Computed values

TiHfPbSrO6 (#25), under uniaxial strain of -2.4% in the [100] direction by B3LYP → calculated band gap 4.01 eV
AgInOTe (P3m1), on the lattice of AgInOSe by DFT-LDA → calculated band gap 0.00 eV
2H-niobium disulphide, under 4 GPa by rSCAN → calculated band gap 0.00 eV [expt.: NbS2 (P63/mmc) at ambient pressure: band gap 0 eV (a metal, no gap)]
SnCdO2 (#129), in the unit cell of ZnSnO2 by HSE06 hybrid DFT → calculated band gap 1.00 eV
CuTa (#166), (0001) plane strained biaxially by +0.75% by DFT (PBE) → calculated band gap 0.00 eV
Ge7Sn (#38) by r2SCAN meta-GGA → calculated band gap 0.00 eV [expt.: Ge7Sn (alloy, Fd-3m): band gap 0.46 eV (film, 295 K, photoluminescence peak)]
β-lutetium disilicate, uniaxial [100] strain of +2.4%, laterally clamped by PBE0@PBE → calculated band gap 7.19 eV [expt.: unstrained Lu2Si2O7 (C2/m): optical gap 7.15 eV (10 K, exciton peak in synchrotron VUV luminescence excitation)]
CoFeB2 (#26), (001) plane strained biaxially by -2.4% by DFT (PBEsol) → calculated band gap 0.00 eV
Sn4SiGe3 (#156), (0001) plane strained biaxially by +3% by DFT (PBEsol) → calculated band gap 0.00 eV
In2Te3, sheet by HSE06 hybrid DFT → calculated band gap 1.34 eV
Pb3SnSe2Te2 (#6) by PBE0@PBE (remark: doubtful: the step to a band edge, which was taken from another method's bands, may not hold here) → calculated band gap 1.13 eV
GeSiO4 (#20) by HSE06@PBE → calculated band gap 6.32 eV
CuCo (#187), under uniaxial strain of -1% in the [11-20] direction by RPBE → calculated band gap 0.00 eV
VSiC2 (#186), in the unit cell of TaSiC2 by DFT (PBE) → calculated band gap 0.00 eV
InCaRbP2 (#115), (001) plane strained biaxially by -2.4% by PBEsol+D3(BJ) → calculated band gap 1.03 eV
NaRb2SbCl6 (#225), in the unit cell of Rb2CuSbCl6 by rSCAN → calculated band gap 3.37 eV
In7AlN8 (Pm), +1% biaxial strain in the (001) plane, other dimensions held by r2SCAN meta-GGA → calculated band gap 0.32 eV
CuAu-type GaInP2 by revTPSS → calculated band gap 1.01 eV [expt.: Ga0.5In0.5P (alloy, F-43m): band gap 1.85 eV (direct)]
Pb8STe7 (#47) by DFT-LDA → calculated band gap 0.42 eV
Ta2O5 (tantalum(V) oxide) (#59), under uniaxial strain of -0.75% in the [010] direction by HSE06@PBE → calculated band gap 4.18 eV [expt.: Ta2O5 (phase not stated): band gap 4.0 eV (n-type)]
CdZnO2 (R3m) by HSE06 hybrid DFT → calculated band gap 1.42 eV
HfSiC2 (#156) by DFT (PBE) → calculated band gap 0.72 eV
ZnGeO2 (#8), in the unit cell of SnGeO2 by rev-vdW-DF2 → calculated band gap 0.31 eV
TiAl2PbO6 (#123), in the unit cell of PbAl2HfO6 by TPSS → calculated band gap 0.47 eV
Ga5InN6 (#8), under uniaxial strain of +3% in the [001] direction by DFT (PBEsol) → calculated band gap 0.97 eV
Sn2S3Se (#8), (100) plane strained biaxially by -1.5% by HSE06@PBE → calculated band gap 1.62 eV
TiSiC2 (P3m1), +2% biaxial strain in the (0001) plane by DFT (PBE) → calculated band gap 1.18 eV
Sb2STe2, sheet by PBE0@PBE → calculated band gap 1.79 eV
BiSbSeTe2 (#160), (0001) plane strained biaxially by -0.75% by HSE06 hybrid DFT → calculated band gap 0.33 eV
Nb5Ti5Ge6 (#38), uniaxial [100] strain of +3.6%, laterally clamped by DFT (PBEsol) → calculated band gap 0.00 eV
SiGe (R3m) by GW (G0W0 from PBE) → calculated band gap 0.89 eV [expt.: Si0.5Ge0.5 (alloy, amorphous): optical gap 1.43 eV (film, hydrogenated a-Si,Ge:H, about 50 at.% Ge, magnetron sputtered, Tauc plot)]
LuLaGeI2, sheet, in-plane ε_xx = ε_yy = +2.4% by HSE06@PBE → calculated band gap 0.86 eV